Within HSE06@PBE, KLiNb2O6 (space group R3) is found to have a computed bandgap energy of 4.46 eV.
ZrTiS3Se (space group P3m1) was studied in r2SCAN+D3(BJ), where its V/N equals 21.7 A^3/atom.
Pt2Ni6GeSi7 (space group Pm) (-2% biaxial strain parallel to (001)) was studied in r2SCAN, where its V/N equals 12.6 A^3/atom.
Within PET-OMAD-S (machine-learned potential), Cu3Zn2Al5 (space group Cm) (-2.4% uniaxial strain along [001]) is found to have a total energy per atom referenced to zero strain of 2.233 meV atom⁻¹ and a uniaxial stress (tension positive) of -2.121 GPa.
Within PET-OMat-S (machine-learned potential), Li3Co2NiO6 (space group C2/m) is found to have a bulk modulus B0 of 122 GPa.
A free-standing 2D crystal of TaWS4 (uniaxial strain of +1.5% parallel to the shortest primitive vector) was studied in PW91, where its work function φ equals 5.89 eV.
Co2SO4F2 (space group C2/c) was studied in PBE+U, where its maximum site-projected spin moment equals 2.770 μB.
NiFe (space group P4/nmm) (+1% biaxial strain parallel to (110)) was studied in PBE, where its DOS near EF (about ±0.2 eV) equals 0.908 states/eV per atom, its ⟨vF⟩ equals 3.055 10⁵ m/s, its spin polarization P close to the Fermi level equals -54.49 %, its maximum site-projected spin moment equals 2.633 μB, its total energy per atom referenced to zero strain equals 0.836 meV atom⁻¹ and its mean in-plane stress σ∥ (positive = tensile) equals 1.198 GPa. Measurements on unstrained NiFe (alloy, Fm-3m) find an ordered moment of 2.6 μB (for Fe, neutron diffuse scattering).
Within PBEsol, AuInCr4S8 (space group F-43m) (no spin) is found to have a computed bandgap energy of 0.63 eV.
cubic lithium antimonide (-1.2% biaxial strain parallel to (111)) was studied in PBEsol, where its reciprocal of the direction-averaged inverse hole effective mass equals 0.282 m0, its total energy per atom referenced to zero strain equals 1.817 meV atom⁻¹ and its mean in-plane stress σ∥ (positive = tensile) equals -1.297 GPa.
V2Se8I (space group I422) (-0.75% strain applied along the [110] axis) was studied in PBE (remark: doubtful: the gap is so narrow that the bands may be crossed or inverted), where its computed bandgap energy equals 0.07 eV.
P4NI (space group P3m1) was studied in rev-vdW-DF2, where its V/N equals 20.0 A^3/atom.
Within revPBE, Zr2NiAuIn (space group Cmmm) (+1.2% shear strain between [001] and [010]) is found to have a computed bandgap energy of 0.00 eV.
TiMoS5 (space group Pmn2_1) (pressurized to 2 GPa) was studied in GFN1-xTB (tight binding), where its V/N equals 20.2 A^3/atom.
Within PBE, Cu2Mn2AsSb (space group P2_1/m) (-3% strain applied along the [100] axis) is found to have a lattice parameter a of 6.212 Å, a unit-cell parameter b of 3.943 Å, a unit-cell edge length c of 7.835 Å, a crystal density of 7.505 g/cm3, an avg. NN distance rNN of 2.540 Å and a min. Sb–1NN distance of 2.649 Å.
AsTaF8 (space group Cmmm) (pressurized to 1.5 GPa) was studied in PBE+D3(BJ) (remark: doubtful), where its electron effective mass equals 1.26 m0.
Tb3NiGe2 (space group Pnma) was studied in PBE, where its ΔEf equals -0.79 eV atom⁻¹.
BaAl2ZrO6 (space group R32) was studied in LDA, where its V/N equals 10.4 A^3/atom.
SnReSeTe3 (space group P3m1) was studied in rev-vdW-DF2, where its DOS near EF (about ±0.2 eV) equals 0.664 states/eV per atom.
Within PBE+D3, InGa2AlO6 (space group R3) is found to have an electron effective mass of 0.25 m0.
Within PBEsol, bismuth-IV (-1.5% biaxial strain parallel to (100)) (remark: doubtful) is found to have a total energy per atom referenced to zero strain of 4.076 meV atom⁻¹.
Sc4InN5 (space group C2/m) (-2% uniaxial strain along [100]) was studied in PET-OMat-S (machine-learned potential), where its V/N equals 11.7 A^3/atom.
Within WC, a free-standing 2D crystal of HgSiCSe (strained +6% along both in-plane axes) is found to have a DOS near EF (about ±0.2 eV) of 0.355 states/eV per atom.
pyrite-type SnO2 (space group Pa-3) (at 2 GPa) was studied in PBE (remark: doubtful), where its computed direct band gap equals 0.859 eV. In experiments on SnO2 (P42/mnm) at ambient pressure, the band gap is 3.6 eV (300 K, optical).
Within SevenNet-0 (machine-learned potential), CoPt3GeSi3 (space group Pm) (-2% biaxial strain parallel to (010)) is found to have a total energy per atom referenced to zero strain of 4.171 meV atom⁻¹ and a mean in-plane stress σ∥ (positive = tensile) of -2.446 GPa.
MgNbO3 (space group Pm-3m) was studied in r2SCAN, where its V/N equals 12.9 A^3/atom.
Sn5S3Se7 (space group P3m1) (+3% biaxial strain in the (0001) plane) was studied in r2SCAN+D3(BJ), where its total energy per atom referenced to zero strain equals 17.97 meV atom⁻¹ and its mean in-plane stress σ∥ (positive = tensile) equals 3.652 GPa.
Within GLLB-SC, InGa3N4 (space group Amm2) (-1% biaxial strain in the (010) plane) is found to have a computed bandgap energy of 1.52 eV. Experimentally, InGa3N4 (alloy, P63mc) has a band gap of 2.55 eV (film, 105 nm, 295 K, optical transmission).
Within AM05, niobium mononitride (space group Fm-3m) (remark: doubtful) is found to have a Fermi-level density of states of 0.471 states/eV per atom and a ⟨vF⟩ of 8.340 10⁵ m/s.
LaScInN3 (space group Imm2) (in the YScInN3 lattice) was studied in PBEsol, where its avg. NN distance rNN equals 2.230 Å and its average nearest-neighbor distance at the 6-coordinate La site equals 2.414 Å.
Pt4S3Se3Te2 (space group Pm) (+1.5% uniaxial strain along [100]) was studied in PBE+D3(BJ), where its V/N equals 20.2 A^3/atom.
Within PBE, ordered Ta0.5Nb0.5P (space group Imm2) is found to have an isotropic shear modulus μ (Hill approximation) of 111.8 GPa and a VRH-averaged elastic modulus E of 282.1 GPa.